1. Al4TeSe2S (P3m1): PET-MAD-S 1.6+D3(BJ) (machine-learned potential) Voigt–Reuss–Hill shear modulus 17.06 GPa, polycrystalline Young's modulus (Hill) 42.15 GPa, c11 93.37 GPa, c12 24.57 GPa, c13 7.69 GPa, c33 25.12 GPa
2. Ga3InTe4 (P3m1), uniaxial strain ε = -1% along [1-100]: PBE+D3(BJ) strain averaged over the two transverse directions 0.230 %
3. Ni4FeMgO8 (F-43m): PBE+U a 8.359 angstrom
4. SnZn4SeTe4 (P4mm): rev-vdW-DF2 E_f -0.02 eV per atom
5. Cu2SSe (P3m1), uniaxial strain ε = -0.5% along [11-20]: rev-vdW-DF2 strain averaged over the two transverse directions 0.178 %
6. diphosphorus pentasulfide (P2S5) (Fdd2): r²SCAN (remark: doubtful) hole effective mass (harmonic mean over directions) 1.483 m₀
7. Ti2BaSb2S (P4/mmm): PET-OMat-S (machine-learned potential) volume 24.8 Å^3/atom
8. germanium(IV) nitride (Ge3N4) (I-43d): PBEsol theoretical minimum direct band gap 1.871 eV
9. Ni2CoFe (Pmmm): PBEsol average DOS within approximately ±0.2 eV of the Fermi level 0.870 states/eV per atom, average Fermi velocity 2.873 10⁵ m/s, spin polarization near EF -63.64 %, maximum local spin moment 2.614 μB, direction-averaged Drude plasma frequency 6.035 eV, product of resistivity and electron mean free path, averaged over directions 7.430 10⁻¹⁶ Ω m²
10. ZrSnS2Se2 (P2/m): PBE+D3(BJ) volume 23.7 Å^3/atom
11. VW3S4Te4 (Pm): r2SCAN+D3(BJ) E_f -0.52 eV per atom
12. fcc nickel: PBEsol+SOC average DOS within approximately ±0.2 eV of the Fermi level 1.709 states/eV per atom, average Fermi velocity 2.777 10⁵ m/s, maximum local spin moment 0.696 μB [experimental value: ordered moment 0.62 μB (for Ni, neutron scattering)]